DFT results

| Crystal | Symmetry | Case | Theory | Remark | net magnetic moment μ [μ_B/atom] | experimental value |
|---|---|---|---|---|---|---|
| YTiO3 | R3c | - | HSEsol | - | 0.20 | YTiO3 (orthorhombic GdFeO3-type perovskite, Pnma): saturation moment per atom 0.168 μB (single crystal, 5 K, SQUID magnetometry) |
| K2NiF4 (dipotassium nickel tetrafluoride) | I4/mmm | (001) facet, 13.0 Å film | r²SCAN | not the ground state | 0.29 | - |
| CoCr2Te4 | - | (001) film, about 12 Å thick (on the ordered crystal's own axes), with S for the outermost Te | r²SCAN | - | 1.02 | - |
| MnFeAl2 | Fm-3m | (110) facet, 4.1 Å film | rev-vdW-DF2+SOC | - | 1.13 | - |
| Fe4Co5 | I4/mmm | - | EV93 | - | 2.19 | - |
| Co3PtPd | R3m | (11-20) surface, 6.6 Å film | PBEsol | - | 1.26 | - |
| FePt5 | C2/m | - | SCAN+rVV10 | - | 0.81 | - |
| KEuPdO3 | C2/m | (100) facet, 12.6 Å film | PBEsol | - | 1.00 | - |